We ran GGA-PBE on tetragonal calcium molybdate(0 0 1) (I4₁/a, no. 88) (11.1 Å slab) and found that its theoretical E_g is 3.35 eV. When bulk CaMoO4 (tetragonal scheelite, I41/a) is measured, the band gap is 4.5 eV (single crystal, optical absorption).
We ran PET-OMat-S (machine-learned potential) on tetragonal TiCd(1 0 0) (P4/nmm, no. 129) (10.0 Å slab) and found that its surface formation energy is 1.22 J/m^2.